K$_{5}$Hg$_{2}$Te$_{5}$ in C2/m, monoclinic by r2SCAN+rVV10 -> magnetization M 0.00 μB per atom
Fe$_{8}$Ga$_{2}$Ge in C2/m, monoclinic by r²SCAN -> max. atomic moment 2.73 Bohr magnetons, magnetic polarization J 1.77 T, magnitude of the spin polarization at the Fermi level 31 %, energy of the lowest non-ferromagnetic order relative to the ferromagnetic state 55 meV per magnetic atom
Hf3GaO in Cmcm by r2SCAN, from the optical spectrum -> Drude plasma frequency 3.80 eV
BiScCr2O8 in F222 by r2SCAN+U -> volume per atom 12.9 Å³/atom
KSmB$_{12}$(211) slab in Fm$\bar{3}$m, cubic by GGA-PBEsol -> specific surface energy 2.34 J/m2
CuBe$_{2}$GaTe$_{4}$ in I$\bar{4}$2m, tetragonal by r²SCAN -> G 34 GPa, Young's modulus of elasticity 86 GPa
Zr$_{6}$FeTe$_{2}$ in P$\bar{6}$2m, hexagonal by r²SCAN (remark: the magnetic order is undecided) -> max. atomic moment 1.81 Bohr magnetons, magnetic polarization J 0.08 T, magnitude of the spin polarization at the Fermi level 7 %
monoclinic LuAM by r2SCAN0 (remark: without LO-TO splitting) -> highest optical phonon frequency at Γ 934 cm^-1
LaPd$_{2}$Al$_{3}$(20$\bar{2}$1) slab in P6/mmm, hexagonal by r²SCAN -> specific surface energy 1.44 J/m2
LuAgTe$_{2}$ in P3m1, trigonal by r2SCANh -> computed energy gap 1.95 eV
Ti$_{5}$Ru(310) slab in C2/m, monoclinic by r²SCAN -> specific surface energy 2.25 J/m2
brownmillerite-type Sr$_{2}$In$_{2}$O$_{5}$ by r²SCAN -> enthalpy of formation -2.37 eV per atom
ZnMnSnO4 in P4122 by HSE06 -> computed E$_{g}$ (direct) 1.84 eV
CaCoGeO$_{4}$ in Pnma, orthorhombic by Boltzmann equation in r2SCAN+U -> relative contribution of phonon coherences to the lattice thermal conductivity at 300 K (BTE, r2SCAN+U) 6.92 %, average phonon linewidth-to-frequency ratio at 300 K from the Boltzmann transport equation with r2SCAN+U 2.19 %
monoclinic hafnium oxide in P2$_{1}$/c, monoclinic by r2SCAN+U -> bulk modulus K 207 GPa [experimental value: bulk modulus 195 GPa (X-ray diffraction under pressure)]
LaAgOTe in P4/nmm, tetragonal by Boltzmann equation in r2SCAN -> wave-like tunneling fraction of the lattice thermal conductivity at 300 K from the Boltzmann transport equation with r2SCAN 9.90 %, ratio of κ$_{L}$ in the most conductive direction to that in the least conductive at 300 K (Boltzmann transport, r²SCAN) 2.55, smallest eigenvalue of the κ$_{L}$ tensor at 300 K (r2SCAN-BTE) 0.67 W/(m·K), mean relative phonon linewidth at 300 K (r2SCAN) 7.2 %, r2SCAN BTE lattice thermal conductivity at 300 K, averaged over x, y and z 1.37 W/(m·K)